Computed values

PbZn2S2Se (I-4m2)
functional: PET-OMat-S (machine-learned potential)
remark: doubtful: the cell is unstable against strain in DFT
single-crystal elastic constant C11: 73.31 GPa
single-crystal elastic constant C12: 25.59 GPa
single-crystal elastic constant C13: 43.65 GPa
single-crystal elastic constant C33: 76.26 GPa
single-crystal elastic constant C44: -48.83 GPa

c-BP, -3% biaxial strain in the (001) plane
functional: PBE0
computed band-gap energy: 2.40 eV
measured: unstrained BP (zinc blende, F-43m): band gap 2.02 eV (single crystal, 298 K, indirect, photo-emf at Au contact)

LiPt (P-6m2)
functional: PBEsol
remark: without LO-TO splitting
highest phonon wavenumber at q = 0 (without LO–TO splitting): 442 1/cm

MoCoCu2 (P4mm)
functional: MACE-MPA-0 (machine-learned potential)
softest optical mode frequency at q = 0 (negative if unstable): 101.6 1/cm

B2 KCl
functional: PBE+D3(BJ)
computed band-gap energy: 5.10 eV
measured: KCl (Fm-3m): band gap 8.4 eV (direct)

CaPd2P2 (I4/mmm)
functional: PBEsol
ρ_calc: 6.418 g/cm^3
⟨dNN⟩: 2.469 Å
lattice parameter along the a axis: 4.116 Å
cell parameter along the c axis: 9.616 Å
average of the 16 shortest interatomic distances from the Ca site: 3.136 Å
measured: a = 4.147 Å (ThCr2Si2 type, X-ray powder diffraction)

rock-salt BaS, +1% biaxial strain in the (001) plane
functional: PBE+D3(BJ)
atomic volume: 33.0 Å³ per atom
measured: unstrained BaS (Fm-3m): volume 32.58 Å³/atom (diffraction)

B1 BaSe, at 1.5 GPa
functional: optB88-vdW
atomic volume: 35.9 Å³ per atom
measured: BaSe (Fm-3m) at ambient pressure: volume 35.94 Å³/atom (diffraction)

cubic Laves phase CaAl2
functional: LDA
near-Fermi-level density of states (DOS, window half-width ≈ 0.2 eV): 0.468 states/eV per atom

CaF2-type NiSi2, at 10 GPa
functional: LDA
near-Fermi-level density of states (DOS, window half-width ≈ 0.2 eV): 0.286 states/eV per atom
Fermi-surface average of vF: 6.384 10⁵ m/s

zinc-blende AlSb
functional: LDA
atomic volume: 28.4 Å³ per atom
measured: volume 28.86 Å³/atom (diffraction)

PtCu2Al (P-3m1)
functional: r2SCAN
elastic-constant Debye temperature TD: 352.8 K

MgCaO2 (R-3m)
functional: PBEsol
remark: without LO-TO splitting
highest phonon wavenumber at q = 0 (without LO–TO splitting): 511 1/cm

BaGe2 (P-3m1)
functional: PET-OMAD-S (machine-learned potential)
single-crystal elastic constant C44: 41.74 GPa
Poisson's ratio from the Hill-averaged bulk and shear moduli: 0.243
polycrystalline P-wave velocity: 3.782 km s⁻¹
transverse acoustic velocity vT in polycrystalline form: 2.204 km s⁻¹
elastic-constant Debye temperature TD: 242.8 K

rock-salt NbC (Fm-3m), +1.6% biaxial strain in the (111) plane, other dimensions held
functional: r2SCAN
softest optical mode frequency at q = 0 (negative if unstable): 474.4 1/cm

Cd2HgSSe2 (I-4m2)
functional: PET-OMat-S (machine-learned potential)
single-crystal elastic constant C44: 22.69 GPa
Poisson's ratio from the Hill-averaged bulk and shear moduli: 0.347
polycrystalline P-wave velocity: 3.349 km s⁻¹
transverse acoustic velocity vT in polycrystalline form: 1.619 km s⁻¹
elastic-constant Debye temperature TD: 176.5 K

delta-TiH2
functional: r2SCAN
atomic volume: 7.1 Å³ per atom
measured: volume 7.42 Å³/atom (diffraction)

zinc-blende ZnSe, +1.6% biaxial strain in the (001) plane
functional: PBEsol
computed band-gap energy: 1.10 eV
measured: unstrained ZnSe (F-43m): band gap 2.58 eV (298 K, direct)

w-AlN, +3% biaxial strain in the (0001) plane
functional: r2SCAN
atomic volume: 10.8 Å³ per atom
measured: unstrained AlN (P63mc): volume 10.43 Å³/atom (diffraction)

ZrPd2 (I4/mmm)
functional: LDA
ΔHf: -0.78 eV/atom

zinc-blende ZnS, +1.5% biaxial strain in the (001) plane
functional: PET-OMat-S (machine-learned potential)
mean κ_lat (T = 300 K): 29.40 W/m·K
lattice thermal conductivity perpendicular to the c axis at room temperature: 28.86 W/m·K
κL,c(300 K): 30.46 W/m·K
orientation-averaged phonon thermal conductivity at room temperature for isotopically pure material: 31.76 W/m·K
measured: unstrained ZnS (cubic, F-43m): thermal conductivity 0.27 W/(cm K) (300 K); unstrained ZnS (zincblende, F-43m): thermal conductivity 26.4 W/(m K) (273 K, mineral)

CdCSe3 (R-3c)
functional: PBEsol
computed band-gap energy: 0.23 eV

diamond (C)
functional: PET-OMAD-S+D3(BJ) (machine-learned potential)
mean κ_lat (T = 300 K): 2103 W/m·K
orientation-averaged phonon thermal conductivity at room temperature for isotopically pure material: 2818 W/m·K
measured: thermal conductivity 2000 W/(m K) (diamond, 293 K)

breithauptite (NiSb) (P63/mmc), +3% uniaxial strain along [0001]
functional: r2SCAN
near-Fermi-level density of states (DOS, window half-width ≈ 0.2 eV): 0.427 states/eV per atom
Fermi-surface average of vF: 6.931 10⁵ m/s
polarization-averaged intraband plasma energy: 6.500 eV
ħω_p,ab: 6.593 eV
intraband plasma energy for polarisation parallel to the c axis: 6.310 eV
mean ρ0 × λ over crystal directions: 10.01 10⁻¹⁶ Ω m²